GLLB-SC run on In2AlN3 (space group Immm, no. 71), lattice parameters set to Sc2AlN3 values finished: calculated Eg^dir = 3.295 eV
revPBE run on ZnCl2, 2D slab, +2% in-plane biaxial strain finished: calculated Eg^dir = 4.500 eV
GGA-PBEsol run on Li9P2N (space group R-3m), +3% biaxial strain in the (10-10) plane, other dimensions held finished: calculated Eg^dir = 1.213 eV
GGA-PBE run on CdZn3S3Se (space group Cm, no. 8), under biaxial strain of +1.6% in the (001) plane, other dimensions fixed finished: calculated Eg^dir = 1.348 eV
HSE06@PBE run on ordered Ga0.5Al0.5As (space group Pmc21, no. 26) finished: calculated Eg^dir = 1.872 eV
HSE06@PBE run on ordered AlAs0.5Sb0.5 (space group F-43m, no. 216), under biaxial strain of -1.5% in the (001) plane, other dimensions fixed finished: calculated Eg^dir = 1.222 eV
HSE06@PBE run on M-type LuTaO4 (space group C2/c) finished: calculated Eg^dir = 6.096 eV
HSE06+D3(BJ) run on CsAu3O2 (space group P-3m1, no. 164) finished: calculated Eg^dir = 3.093 eV
HSE06@PBE run on ordered Ge0.25Si0.75O2 (space group P321, no. 150), +1% (0001) biaxial strain finished: calculated Eg^dir = 6.468 eV
HSE06 hybrid DFT run on Cs2PbGeI6 (space group Fm-3m, no. 225) finished: calculated Eg^dir = 1.185 eV
HSE06 hybrid DFT run on Sc8AlInN10 (space group P2/m, no. 10), under biaxial strain of +4.5% in the (001) plane, other dimensions fixed (remark: doubtful: the step to a band edge, which was taken from another method's bands, may not hold here) finished: calculated Eg^dir = 1.380 eV
GGA-PBEsol run on cubic BaSnO3 (space group Pm-3m) finished: calculated Eg^dir = 1.560 eV [observed: smallest direct gap 3.57 eV (cubic perovskite, single crystal, 300 K, STEM-EELS)]
DFT-LDA run on HgGeSe2, 2D slab (remark: doubtful: the gap is so narrow that the bands may be crossed or inverted) finished: calculated Eg^dir = 0.246 eV
GW (G0W0 from PBEsol) run on ordered In0.5Al1.5O3 (space group R3, no. 146) finished: calculated Eg^dir = 5.636 eV
HSE06@PBE run on Li2TaNbO6 (space group R3, no. 146), +1.5% (0001) biaxial strain finished: calculated Eg^dir = 5.426 eV
r2SCAN meta-GGA run on GeSi2N4 (space group P21/m, no. 11), -3.6% (001) biaxial strain finished: calculated Eg^dir = 4.291 eV
PBE0@PBE run on 10H-ZnS (space group P63mc, no. 186) finished: calculated Eg^dir = 4.068 eV [observed: ZnS (zincblende, F-43m): band gap 3.7 eV (300 K)]
PBE0 run on Ga5P2As2Sb (space group I-4m2, no. 119) finished: calculated Eg^dir = 2.004 eV
GGA-PBE run on Hf2Zr3O10 (space group I4/mmm), +2.25% biaxial strain in the (001) plane, other dimensions held finished: calculated Eg^dir = 3.118 eV
HSE06 hybrid DFT run on Al2CTe (space group R3m, no. 160), sheared by +3% between the [1-100] and [0001] axes finished: calculated Eg^dir = 1.090 eV
GGA-PBE run on ScGaAl6N8 (space group C2/m, no. 12) finished: calculated Eg^dir = 2.916 eV
HSE06@PBE run on SnSe, 2D slab, +4.8% in-plane biaxial strain finished: calculated Eg^dir = 1.706 eV
GGA-PBEsol run on cubic CsPbBr3 finished: calculated Eg^dir = 1.383 eV
PBE0@PBE run on ordered AlP0.5As0.5 (space group R3m, no. 160) finished: calculated Eg^dir = 3.623 eV